Relaxed structures from a DFT study of Ca on Nb's site in Nb2O5 (C2/c)

They can include metastable forms and reference structures, such as a clean host or a free molecule. Learned potentials proposed many of the starting structures, and made any amorphous part.

A periodic cell (CaNb19O50, charge -1), relaxed in r2SCAN with forces of up to 0.33 eV/Å left:
70
Lattice="6.3972 -7.3394 0.0298 -7.8231 -2.4465 5.3619 -4.9713 -7.3394 -5.4214" pbc="T T T"
Nb -0.689 -13.63 -4.056
Nb -3.527 -11.044 -4.096
O -5.514 -7.114 -4.048
Ca -3.526 -6.188 -4.023
O -1.754 -10.156 -3.388
O -1.791 -15.009 -3.298
O -4.249 -9.51 -2.92
O 2.05 -11.796 -2.844
O -0.659 -12.441 -2.599
O -7.1 -10.023 -2.532
O -0.717 -7.61 -2.495
O -3.273 -11.92 -2.062
O 3.188 -9.371 -1.968
O -3.225 -7.003 -1.854
O -6.053 -12.511 -1.541
Nb -4.316 -13.376 -1.357
Nb -1.372 -11.005 -1.411
Nb -4.257 -8.532 -1.368
Nb 2.148 -10.938 -1.323
O 0.341 -10.183 -1.275
Nb -7.836 -8.526 -1.338
O -6.071 -7.79 -1.328
Nb -1.448 -6.061 -1.322
Nb 2.144 -6.043 -1.334
O 0.375 -5.35 -1.292
O -8.822 -12.024 -0.742
O -2.463 -9.467 -0.72
O 3.993 -6.908 -0.674
O -2.451 -4.506 -0.663
O -2.698 -14.466 -0.599
O -5.698 -14.727 -0.334
O -4.971 -10.068 -0.181
O -4.978 -5.159 -0.206
O 1.364 -2.749 -0.22
O 1.49 -7.572 -0.115
O -7.07 -14.395 -0.04
O -1.449 -12.035 0.095
O -7.756 -9.538 0.163
O -1.377 -7.079 0.202
O -1.423 -2.155 0.157
O -10.196 -10.327 0.496
O 2.586 -5.138 0.618
O -3.988 -12.622 0.684
O -3.957 -7.717 0.689
O -3.927 -2.771 0.751
O -6.762 -11.791 1.292
Nb -8.577 -11.034 1.333
O -0.357 -9.387 1.337
Nb -2.15 -8.648 1.276
O -6.783 -6.896 1.28
Nb -8.587 -6.154 1.346
Nb -5.019 -6.175 1.303
O -0.342 -4.429 1.312
Nb -2.104 -3.643 1.331
Nb -5.016 -11.058 1.355
Nb 1.387 -8.607 1.396
O -3.101 -5.259 1.941
O -3.169 -10.159 2.005
O -9.441 -7.644 2.108
O -5.706 -9.517 2.512
O -5.619 -4.668 2.502
O 0.66 -7.104 2.572
O -2.131 -7.646 2.793
O -8.488 -5.101 2.842
O -4.618 -6.995 3.335
O -4.648 -2.117 3.369
Nb -2.806 -5.999 3.826
Nb -2.833 -10.925 4.015
O -1.041 -10.206 4.031
Nb -5.684 -3.635 4.054

A periodic cell (CaNb47O120, charge -1), relaxed in r2SCAN with forces of up to 0.10 eV/Å left:
168
Lattice="-12.7944 0 -0.0595 -3.5454 7.3394 -10.813 -3.5454 -7.3394 -10.813" pbc="T T T"
O -7.642 0.24 -20.289
O -10.297 -0.362 -19.59
O -12.82 0.266 -19.154
O -15.652 -0.289 -18.784
O -11.765 -2.099 -18.279
O -18.138 0.355 -18.143
Nb -9.943 -1.193 -17.593
Nb -6.373 -1.168 -17.594
O -8.174 -0.456 -17.561
Nb -16.355 1.301 -17.637
Nb -12.769 1.273 -17.628
O -14.545 1.987 -17.577
O -17.37 -2.087 -16.973
O -10.978 0.344 -16.957
O -17.36 2.832 -16.943
O -13.496 -0.292 -16.475
O -7.105 -2.726 -16.432
O -7.091 2.177 -16.406
O -9.954 -2.184 -16.057
O -16.302 0.309 -16.063
O -9.932 2.685 -16.101
O -12.476 -2.818 -15.581
O -12.455 2.065 -15.581
O -6.071 -0.37 -15.52
O -15.273 -2.007 -14.985
Nb -17.018 -1.187 -14.981
O -8.892 -4.454 -14.904
Nb -10.685 -3.726 -14.909
Nb -7.12 -3.723 -14.915
Nb -13.494 -1.265 -14.942
O -8.867 0.44 -14.898
Nb -10.655 1.172 -14.932
Nb -7.091 1.185 -14.886
O -15.277 2.894 -14.916
Nb -17.055 3.641 -14.907
Nb -13.49 3.619 -14.924
O -5.27 -2.795 -14.262
O -11.693 -0.379 -14.266
O -11.649 4.489 -14.277
O -5.278 2.089 -14.206
O -14.222 0.255 -13.759
O -14.157 5.119 -13.761
O -14.232 -4.644 -13.726
O -7.8 -2.172 -13.728
O -7.792 2.724 -13.716
O -17.065 -5.135 -13.483
O -10.675 -2.737 -13.376
O -17.054 -0.266 -13.406
O -10.623 2.134 -13.386
O -17.037 4.633 -13.372
O -6.764 -4.51 -12.864
O -13.229 -2.111 -12.892
O -13.152 2.758 -12.889
O -6.776 0.351 -12.832
O -6.775 5.282 -12.818
Nb -4.966 -3.491 -12.379
O -16.022 -2.722 -12.397
Nb -11.4 -6.109 -12.205
Nb -7.823 -6.034 -12.193
O -9.627 -5.33 -12.212
Nb -14.27 -3.606 -12.222
Nb -11.388 -1.182 -12.236
Nb -7.83 -1.173 -12.196
O -9.605 -0.442 -12.213
Nb -14.193 1.248 -12.225
Nb -4.973 1.269 -12.176
O -15.98 1.983 -12.223
Nb -11.342 3.666 -12.214
Nb -7.785 3.724 -12.187
O -9.565 4.431 -12.206
Nb -14.182 6.125 -12.201
Nb -4.955 6.182 -12.16
O -12.402 0.343 -11.56
O -12.342 5.18 -11.624
O -12.633 -4.677 -11.481
O -6.015 -2.136 -11.503
O -5.995 2.805 -11.518
O -15.667 -4.927 -11.198
O -14.933 4.542 -11.102
O -8.555 -2.686 -11.036
O -14.906 -0.29 -11.046
O -8.518 2.168 -11.028
O -8.484 7.117 -11.003
O -4.247 -4.602 -10.853
O -11.31 -7.074 -10.68
O -11.394 -2.212 -10.741
O -11.345 2.687 -10.669
O -4.984 5.153 -10.656
O -4.967 0.271 -10.648
O -13.751 6.783 -10.322
O -7.382 -5.127 -10.249
O -13.925 -2.847 -10.183
O -7.484 -0.359 -10.161
O -13.884 2.072 -10.177
O -7.495 4.536 -10.144
O -10.3 5.325 -9.565
Nb -5.675 -6.277 -9.499
Ca -14.895 -6.186 -9.511
O -10.292 -4.429 -9.542
Nb -12.103 -3.716 -9.494
Nb -8.515 -3.706 -9.515
O -3.909 -1.978 -9.48
Nb -14.914 -1.274 -9.506
Nb -5.69 -1.243 -9.464
O -10.296 0.431 -9.506
Nb -12.081 1.177 -9.501
Nb -8.523 1.178 -9.499
O -3.912 2.897 -9.464
Nb -14.916 3.617 -9.534
Nb -5.696 3.626 -9.476
Nb -12.135 6.07 -9.51
Nb -8.563 6.064 -9.497
O -13.106 -0.364 -8.864
O -13.096 4.483 -8.861
O -6.716 -2.776 -8.832
O -6.715 2.084 -8.826
O -12.977 -5.207 -8.737
O -9.234 -2.164 -8.353
O -2.926 -4.466 -8.281
O -2.849 0.283 -8.315
O -9.244 2.708 -8.336
O -2.798 5.183 -8.327
O -5.646 -5.103 -8.028
O -12.051 -2.681 -7.99
O -12.074 2.145 -7.96
O -5.66 -0.269 -7.929
O -5.675 4.613 -7.941
O -8.215 -4.542 -7.497
O -14.577 -2.049 -7.476
O -8.194 0.352 -7.457
O -14.607 2.8 -7.478
Nb -6.348 -3.665 -6.833
Nb -2.828 -3.604 -6.759
Nb -12.781 -1.18 -6.808
Nb -9.206 -1.208 -6.802
O -10.991 -0.457 -6.796
Nb -6.411 1.262 -6.774
Nb -2.843 1.261 -6.777
O -4.625 1.997 -6.773
Nb -12.81 3.713 -6.822
Nb -9.243 3.706 -6.807
O -11.02 4.438 -6.835
O -4.628 -2.849 -6.712
O -13.822 0.369 -6.172
O -7.421 -2.11 -6.135
O -7.436 2.803 -6.131
O -9.949 -2.743 -5.653
O -3.539 -0.273 -5.601
O -9.956 2.171 -5.629
O -12.783 -2.16 -5.268
O -12.785 2.717 -5.298
O -6.394 0.271 -5.247
O -8.919 -0.367 -4.758
O -2.533 2.091 -4.741
O -2.507 -2.781 -4.647
Nb -13.515 1.163 -4.154
Nb -7.123 -1.295 -4.098
Nb -3.544 -1.254 -4.056
O -11.731 0.431 -4.123
Nb -9.954 1.166 -4.103
O -5.327 -1.984 -4.05
O -1.739 -0.354 -3.382
O -8.162 2.086 -3.429
O -4.263 0.3 -2.902
O -7.141 -0.285 -2.56
O -9.646 0.338 -2.083
O -12.411 -0.46 -1.415
O -2.433 0.424 -0.723

A periodic cell (CaNb19O50, charge -1), relaxed in HSE06 with forces of up to 0.37 eV/Å left:
70
Lattice="6.3972 -7.3394 0.0298 -7.8231 -2.4465 5.3619 -4.9713 -7.3394 -5.4214" pbc="T T T"
Nb -3.515 -11.03 -4.074
Nb -0.747 -13.631 -4.048
O -5.576 -7.032 -4.028
Ca -3.531 -6.203 -4.017
O -1.746 -10.137 -3.389
O -1.8 -15.012 -3.28
O -4.213 -9.51 -2.854
O 2.07 -11.83 -2.753
O -0.721 -12.438 -2.632
O -7.13 -10.013 -2.601
O -0.773 -7.589 -2.591
O -3.297 -11.939 -2.069
O 3.189 -9.401 -1.977
O -3.232 -7.04 -1.855
O -6.038 -12.564 -1.571
Nb -4.299 -13.379 -1.357
Nb -1.378 -11.016 -1.422
Nb -7.846 -8.537 -1.356
Nb 2.159 -10.946 -1.294
O 0.34 -10.275 -1.273
Nb -4.237 -8.546 -1.34
O -6.073 -7.895 -1.327
Nb -1.457 -6.071 -1.341
Nb 2.162 -6.047 -1.316
O 0.375 -5.457 -1.303
O -8.785 -12.055 -0.754
O -2.453 -9.487 -0.708
O 3.985 -6.942 -0.655
O -2.442 -4.537 -0.662
O -2.67 -14.465 -0.605
O -5.679 -14.702 -0.31
O 1.415 -2.74 -0.155
O -7.059 -14.402 -0.11
O -4.935 -10.054 -0.107
O 1.512 -7.564 -0.051
O -4.941 -5.144 -0.122
O -1.479 -12.035 0.037
O -7.797 -9.558 0.09
O -1.413 -7.085 0.129
O -1.458 -2.161 0.094
O -10.177 -10.345 0.464
O 2.537 -5.133 0.624
O -3.993 -12.599 0.677
O -3.96 -7.69 0.688
O -3.933 -2.741 0.744
O -6.743 -11.697 1.309
Nb -8.586 -11.042 1.305
O -0.358 -9.283 1.334
Nb -2.163 -8.636 1.264
O -6.777 -6.801 1.287
Nb -5.011 -6.171 1.331
Nb -8.599 -6.138 1.326
O -0.344 -4.311 1.307
Nb -2.119 -3.633 1.316
Nb -4.994 -11.052 1.374
Nb 1.4 -8.597 1.409
O -3.158 -10.117 2.021
O -3.087 -5.227 1.96
O -9.428 -7.598 2.105
O -5.664 -9.53 2.584
O 0.694 -7.105 2.622
O -5.592 -4.694 2.563
O -2.132 -7.612 2.716
O -8.533 -5.074 2.768
O -4.604 -7.026 3.347
O -4.666 -2.145 3.369
Nb -2.784 -5.989 3.8
Nb -2.854 -10.935 4.004
O -1.043 -10.313 4.043
Nb -5.674 -3.65 4.056

A periodic cell (CaNb19O50, charge -1), relaxed in DD-RSH-CAM with forces of up to 0.20 eV/Å left:
70
Lattice="6.3972 -7.3394 0.0298 -7.8231 -2.4465 5.3619 -4.9713 -7.3394 -5.4214" pbc="T T T"
Nb -3.51 -11.021 -4.064
Nb -0.777 -13.642 -4.041
O -5.595 -6.994 -4.025
Ca -3.542 -6.202 -4.015
O -1.743 -10.128 -3.386
O -1.804 -15.019 -3.268
O -4.199 -9.515 -2.837
O 2.083 -11.847 -2.726
O -0.749 -12.435 -2.649
O -7.145 -10.01 -2.618
O -0.801 -7.58 -2.621
O -3.302 -11.943 -2.079
O 3.191 -9.412 -1.984
O -3.24 -7.051 -1.855
O -6.028 -12.588 -1.584
Nb -4.291 -13.38 -1.363
Nb -1.376 -11.023 -1.428
Nb -7.848 -8.549 -1.358
Nb -1.468 -6.08 -1.354
Nb 2.167 -10.957 -1.282
O 0.341 -10.313 -1.273
Nb -4.231 -8.554 -1.331
O -6.075 -7.937 -1.324
Nb 2.165 -6.054 -1.308
O 0.37 -5.502 -1.31
O -8.768 -12.069 -0.744
O -2.452 -9.493 -0.702
O -2.439 -4.546 -0.659
O -2.654 -14.461 -0.605
O 3.985 -6.947 -0.64
O -5.664 -14.691 -0.312
O -7.015 -14.385 -0.145
O -4.919 -10.046 -0.084
O -4.925 -5.134 -0.093
O 1.439 -2.742 -0.141
O -1.493 -12.035 0.019
O 1.527 -7.561 -0.024
O -7.811 -9.568 0.075
O -1.427 -7.092 0.104
O -1.475 -2.162 0.074
O -10.179 -10.345 0.456
O 2.525 -5.132 0.624
O -3.993 -12.59 0.667
O -3.962 -7.678 0.686
O -3.935 -2.732 0.741
O -6.74 -11.659 1.319
Nb -8.591 -11.039 1.292
O -0.367 -9.251 1.33
Nb -2.174 -8.624 1.261
O -6.775 -6.764 1.288
Nb -5.01 -6.163 1.345
Nb -8.605 -6.132 1.318
O -0.345 -4.265 1.301
Nb -2.123 -3.625 1.307
Nb -4.991 -11.046 1.382
Nb 1.394 -8.599 1.415
O -3.159 -10.1 2.032
O -3.075 -5.213 1.969
O -9.431 -7.577 2.1
O -5.646 -9.54 2.609
O 0.711 -7.116 2.638
O -5.572 -4.707 2.586
O -2.138 -7.595 2.696
O -8.549 -5.06 2.744
O -4.605 -7.04 3.35
O -4.671 -2.158 3.366
Nb -2.775 -5.989 3.796
Nb -2.861 -10.942 3.993
O -1.044 -10.351 4.047
Nb -5.674 -3.656 4.066
